DFT results

crystal; symmetry; system; functional; result; experiment
NiCuSi2; Pmn2_1; -; PET-OMat-S (machine-learned potential); minimum optical phonon frequency ω_min at the Γ point (imaginary modes negative) 111.9 cm^-1; -
HfMoO4; P2_1; -; PET-OMat-S (machine-learned potential); minimum optical phonon frequency ω_min at the Γ point (imaginary modes negative) 100.7 cm^-1; -
CaFCl; P4/nmm; +0.75% biaxial strain in the (001) plane; DFT (LDA); "minimum optical phonon frequency ω_min at the Γ point (imaginary modes negative) 151.4 cm^-1; mean clamped-ion dielectric constant 3.247; polarization-averaged long-wavelength refractive index 1.802; extraordinary minus ordinary refractive index -0.033"; unstrained CaFCl (P4/nmm): refractive index = 1.635 (at 589 nm, along c)
CdZnS2; P-4m2; -; PET-OMAD-S (machine-learned potential); minimum optical phonon frequency ω_min at the Γ point (imaginary modes negative) 69.72 cm^-1; -
cubic perovskite calcium stannate; Pm-3m; -; rigid-ion Morse (force field); minimum optical phonon frequency ω_min at the Γ point (imaginary modes negative) -37.85 cm^-1; -
Ca3SiSe; Imma; -; DFT-PBEsol; minimum optical phonon frequency ω_min at the Γ point (imaginary modes negative) -65.44 cm^-1; -
SiC; P63/mmc; at 2 GPa; GFN1-xTB (tight binding); minimum optical phonon frequency ω_min at the Γ point (imaginary modes negative) 60.29 cm^-1; -
HfSnSi2O8; I-4m2; -; DFT-PBE; "minimum optical phonon frequency ω_min at the Γ point (imaginary modes negative) 142.0 cm^-1; mean clamped-ion dielectric constant 3.982; polarization-averaged long-wavelength refractive index 1.995; extraordinary minus ordinary refractive index 0.036"; -
W2MoSi6; C222; +1.5% biaxial strain in the (001) plane, other dimensions held; MACE-MPA-0 (machine-learned potential); minimum optical phonon frequency ω_min at the Γ point (imaginary modes negative) 113.8 cm^-1; -
ordered Cd0.125Zn0.875S; P3m1; +5.4% shear strain between [0001] and [1-100]; DFT-PBE; "minimum optical phonon frequency ω_min at the Γ point (imaginary modes negative) 28.62 cm^-1; mean clamped-ion dielectric constant 6.017; polarization-averaged long-wavelength refractive index 2.453"; -
Ti4CrAlN2; P-6m2; -; MACE-MPA-0 (machine-learned potential); minimum optical phonon frequency ω_min at the Γ point (imaginary modes negative) 85.19 cm^-1; -
hafnium tetraiodide (HfI4); P2/c; -; PET-OMAD-S+D3(BJ) (machine-learned potential); minimum optical phonon frequency ω_min at the Γ point (imaginary modes negative) 31.24 cm^-1; -
SrAlGeH; P3m1; -; DFT-PBEsol; minimum optical phonon frequency ω_min at the Γ point (imaginary modes negative) 119.3 cm^-1; -
cubic gallium antimonide; -; +0.8% uniaxial strain along [001]; PBE+D3; minimum optical phonon frequency ω_min at the Γ point (imaginary modes negative) 212.7 cm^-1; -
ordered Sn0.25Ge0.25Si0.5O2; Pm; -; SevenNet-0 (machine-learned potential); minimum optical phonon frequency ω_min at the Γ point (imaginary modes negative) 142.1 cm^-1; -
ordered Ge0.125Si0.875; P-4m2; -3% biaxial strain in the (001) plane; GFN1-xTB (tight binding); minimum optical phonon frequency ω_min at the Γ point (imaginary modes negative) 84.31 cm^-1; -